VWMnB4 [Imm2] by r²SCAN → highest magnetic moment on any atom 2.44 μ_B, magnetisation μ$_{0M}$ 0.00 T, abs(P(E$_{F}$)) 0.00 %, ferromagnetic stabilization energy relative to the lowest competing magnetic order -26 meV per magnetic atom
PbO$_{2}$ [#62] by r²SCAN → average volume per atom 13 Å³ per atom [experiment: PbO2 (P42/mnm): volume = 13.88 Å³/atom (diffraction)]